Crystal, Symmetry, System, Method, Remark, top zone-centre optical mode [cm^-1], measured
GeC2N4, Pn-3m, -, PET-MAD-S 1.6+D3(BJ) (machine-learned potential), without LO-TO splitting, 2423, -
GaAuTe2, P1, +1% biaxial strain in the (001) plane, PET-OMat-S+D3(BJ) (machine-learned potential), without LO-TO splitting, 234, -
In3AlAs4, P3m1, -, PBEsol, without LO-TO splitting, 344, -
stannite InMn2CuSe4, -, -1.5% biaxial strain in the (001) plane, HSE06, without LO-TO splitting, 227, -
InCaF6, Fm-3m, -, LDA, without LO-TO splitting, 553, -
ordered In0.5Ga0.5As0.75Sb0.25, P3m1, +0.5% biaxial strain in the (0001) plane, r²SCAN, without LO-TO splitting, 250, -
wurtzite indium monoantimonide, P6_3mc, +3.6% shear strain between [1-100] and [0001], rev-vdW-DF2, without LO-TO splitting, 169, unstrained InSb (F-43m): highest zone-centre phonon 184.8 cm⁻¹
GaMn, P2_13, -, HSE06, doubtful; without LO-TO splitting, 203, -